First-principles data

At the r2SCAN meta-GGA level, Pb3Pd2Y12 (I4/mmm) shows a net magnetic moment μ of 0.04 μ_B/atom. According to r2SCAN+U, lanthanum orthoferrite (R-3) has a calculated minimum direct band gap of 2.91 eV. At the r2SCAN+U level, Fe2O2Cl (C2/m) shows a cell volume per atom of 14.4 Å^3/atom. According to r2SCAN meta-GGA, LuGdAsS (R3m) has a formation energy per atom of -1.97 eV atom⁻¹. According to PBEsol+DMFT at 600 K with a fixed double counting, paramagnetic, MnReV (I4mm) (double counting: fixed, kelvin: 600) has an E_g (DMFT, paramagnetic) of 0.0 eV, a DMFT mass enhancement of 1.8, a DMFT Sommerfeld coefficient C_el/T per formula unit of 16.9 mJ/(mol K²), a largest screened local moment along one axis from paramagnetic DMFT of 1.1 μ_B and a maximum DMFT instantaneous local moment √⟨m_z²⟩ of 2.30 μ_B. According to r2SCAN meta-GGA, NaOsSiO5 (C2/c) has a calculated minimum direct band gap of 1.18 eV. According to r2SCAN+D3, ordered Zr0.5Ti0.5Br2 (Pmn2_1) has a mass density of 5.15 g cm⁻³. At the r2SCAN meta-GGA level, Rh2CoHf3As3 (P3m1) shows a formation energy per atom of -0.97 eV atom⁻¹. At the r2SCAN+rVV10 level, sodium fluoroberyllate (I-42m) shows a mass density of 2.11 g cm⁻³ and an E_coh per atom of 4.59 eV atom⁻¹. As measured, Na2BeF4 (orthorhombic, Pnma) has a density of 2.47 g/cm³ (298 K). At the r2SCAN+rVV10 level, MnSb2 (P43212) shows a cell volume per atom of 28.1 Å^3/atom. According to r2SCAN+U, RuFeSr2O6 (I4/mmm) has a mass density of 5.86 g cm⁻³. At the r2SCAN+U level, VRuO4 (I4_1md) shows a maximum on-site magnetic moment of 0.97 μ_B, a magnetization of 0.20 T, a modulus of the electron spin polarization P(E_F) of 46 % and a lowest energy among non-FM spin configurations, referenced to FM of -43.6 meV per magnetic atom. According to DFT (PBE), NbBO4 (I41/a) has a mass density of 5.56 g cm⁻³, an energy relative to the most stable decomposition products of 203 meV per atom and an E_coh per atom of 6.63 eV atom⁻¹. In the lab, NbBO4 (zircon type, I41/amd) shows a density of 5.27 g/cm³ (X-ray density). At the r2SCAN meta-GGA level, AlCO3F (P-62c) shows a mass density of 2.38 g cm⁻³, an energy relative to the most stable decomposition products of 24 meV per atom and an E_coh per atom of 5.87 eV atom⁻¹. According to HSE06 hybrid DFT, beta-silver metavanadate (Cm) has a calculated E_gap of 2.85 eV. At the DFT (PBE) level, LiRbSe (P4/nmm) shows a calculated E_gap of 2.30 eV. According to rev-vdW-DF2, PdS6Br2 (P-1) has a mass density of 3.59 g cm⁻³ and an energy relative to the most stable decomposition products of 15 meV per atom. According to r2SCAN+rVV10, Li2SiS3 (Cmc21) has a modulus of elasticity in shear of 19 GPa and a modulus of elasticity in tension of 49 GPa. At the linear response in PBEsol level, Rh6PaAs4 (P-6m2) shows a λ_e-ph of 0.61. At the r2SCAN meta-GGA level, OsTa (P4/mmm) shows a cell volume per atom of 16.0 Å^3/atom. At the DFT (PBE) level, C15 ZrMn2 (Fd-3m) shows a compression modulus of 177 GPa. Experimentally, ZrMn2 (P63/mmc) has a bulk modulus of 150 GPa (powder, high-pressure X-ray diffraction). According to r2SCAN meta-GGA, Ag6O9As2 (I4/mmm) has a formation energy per atom of -0.62 eV atom⁻¹. At the r2SCAN meta-GGA level, VMo3 (Fm-3m) shows a compression modulus of 258 GPa. According to DFT (PBE), MoSBr (F-43m) has a calculated minimum direct band gap of 0.77 eV.